Calculated properties

According to PBEsol, InVCGe (space group R3m) has a m_e* of 0.85 m₀.
At the WC level, Sr2SnTiO6 (space group P4/mmm) shows a computed direct band gap of 2.311 eV.
At the HSE06@PBE level, 2H-SiC (-0.75% [11-20] uniaxial strain) shows a computed direct band gap of 5.095 eV. Experiment gives unstrained SiC (3C, F-43m) a smallest direct gap of 6.0 eV (298 K).
At the PET-OMat-S (machine-learned potential) level, Pd3AgSn (space group R3m) (remark: without LO-TO splitting) shows a highest phonon wavenumber at q = 0 (without LO–TO splitting) of 192 cm⁻¹.
According to PBE+D4, Mg2TlAlBr8 (space group Cmmm) has a computed direct band gap of 1.655 eV.
According to PBEsol, coloradoite (HgTe) has a longitudinal acoustic velocity (polycrystalline average) of 2.771 km s⁻¹, a polycrystalline transverse sound velocity of 1.329 km s⁻¹ and a Θ_D (elastic) of 136.6 K. In the lab, it shows a longitudinal speed of sound of 2.76 km/s (298 K) and a Debye temperature of 147 K.
At the TPSS level, LuGaAl2O6 (space group R3) shows a m_e* of 0.35 m₀.
According to PBEsol, Ba2ZrRuO6 (space group Fm-3m) (under 1.5 GPa) has a magnetic moment of 0.2 μB per atom.
According to PBE, PdAg5Sn2 (space group Pmm2) (under biaxial strain of +2% in the (100) plane) has an a of 4.700 angstrom, a cell length b of 6.089 angstrom, a c of 5.374 angstrom, a mass density of 9.536 g/cm^3, a mean nearest-neighbour distance of 2.892 angstrom and a shortest bond length from Pd to its first coordination sphere of 2.825 angstrom.
According to HSE06@PBE, perovskite MgGeO3 (space group Pnma) has a computed electronic band gap of 4.7 eV. When MgGeO3 (Pbca) is measured, the optical gap is 5.68 eV (polycrystal, 295 K, diffuse reflectance).
According to PBE+D3(BJ), 2H-NbS2 (under 8 GPa) has an electronic density of states near the Fermi level (within about 0.2 eV) of 0.829 states/eV per atom.
At the r²SCAN level, Pb3Sn3STe5 (space group Pmmm) (-0.75% uniaxial strain along [001]) shows a ΔE vs. the undeformed cell of 0.303 meV per atom and a uniaxial stress (tension positive) of -0.395 GPa.